Calculated properties

r2SCAN run on Sc5AsS5 (space group No. 12) finished: atomic volume = 20 Å3/atom
r2SCAN+U run on K2NaCrF6 (space group No. 225) finished: atomic volume = 14 Å3/atom [experimental value: volume = 14.17 Å³/atom (293 K, diffraction)]